At the PBE level, In4Sb3P (P-43m) shows an atomic volume of 34 Å³/atom.

According to MACE-MPA-0 (machine-learned potential), AgCoAs4 (R-3m, #166) has an atomic volume of 19 Å³/atom.

At the SevenNet-l3i5 (machine-learned potential) level, MoWVSi6 (Fmm2, #42) shows an atomic volume of 13 Å³/atom.

At the PBE level, ordered Tl3Ta0.5Nb0.5Se4 (P-43m, #215) shows an atomic volume of 33 Å³/atom.

According to PBE, ordered Cd0.5Zn0.5Se0.5Te0.5 (R3m, #160) has an atomic volume of 30 Å³/atom.

According to PBEsol, marcasite-type FeSe2 (Pnnm, #58) has an atomic volume of 16 Å³/atom. As measured, FeSe2 (Pnnm) has a volume of 16.51 Å³/atom (148 K, diffraction).

According to PBEsol, CdMg2O3 (I4/mmm, #139) has an atomic volume of 11 Å³/atom.

At the LDA level, MoV2O8 (P2, #3) shows an atomic volume of 12 Å³/atom. Experimentally, MoV2O8 (Cmm2) has a volume of 13.18 Å³/atom (diffraction).